Computed values

[r2SCAN] face-centered cubic ruthenium: volume per atom = 13.6 Å^3/atom; vs lab value: Ru (P63/mmc): volume = 13.55 Å³/atom (diffraction)
[SCAN] bismuth arsenate (BiAsO4) (space group I4_1/a): computed largest spacing between adjacent energy levels near the Fermi level = 3.170 eV, computed E_LUMO − E_HOMO = 3.170 eV
[PET-OMat-S (machine-learned potential)] SnSiGe2 (space group Cm): maximum phonon frequency at Γ (simulation cell) = 378.1 cm^-1, SiGe–SnGe mixing energy (P63mc endmembers as reference) = 18.39 meV atom⁻¹
[PBEsol] ScAgGe (10-10) surface (space group P-62m), film thickness 3.9 Å: WF = 4.21 eV
[WC] Co4GeSi3 (space group R3), V_Co⁰ center (next to 6 Co, 1 Ge and 6 Si), relative to the pure elements, supercell of 32 atoms (remark: doubtful: it includes the strain energy of another functional's geometry): defect formation energy = 1.35 eV
[PBEsol] SrMn2P2 (space group P-3m1), V_P⁰ center, relative to the pure elements, supercell of 30 atoms: defect formation energy = 4.18 eV
[MACE-MPA-0 (machine-learned potential)] protactinium diantimonide (PaSb2) (space group P4/nmm): formation enthalpy = -0.53 eV/atom
[r2SCAN] Sc3In2N5 (010) surface (space group Immm), film thickness 6.8 Å: CBM depth below vacuum = 2.45 eV
[MS2] Au2CoSn (space group P4mm) (remark: doubtful: the cell isn't fully relaxed): total magnetic moment per atom = 0.45 Bohr magnetons per atom
[HSE06@PBE] Sn6TeSSe10, sheet (remark: doubtful): ionization potential (IP) = 6.31 eV
[SCAN] LiAg2 (space group P-3m1): electronic density of states near the Fermi level (within about 0.2 eV) = 0.268 states/eV per atom, Fermi velocity averaged over the Fermi surface = 11.61 10⁵ m/s
[PBEsol] BN (space group F-43m), (110) surface, 16.6 Å film: ionization potential (IP) = 6.74 eV